In experiments on SnCdLi2Se4 (Pna21), the band gap is 2.2 eV (powder, diffuse reflectance). HSE predicts that SnCdLi<sub>2</sub>Se<sub>4</sub> (I-42m) has a calculated energy gap of 2.21 eV.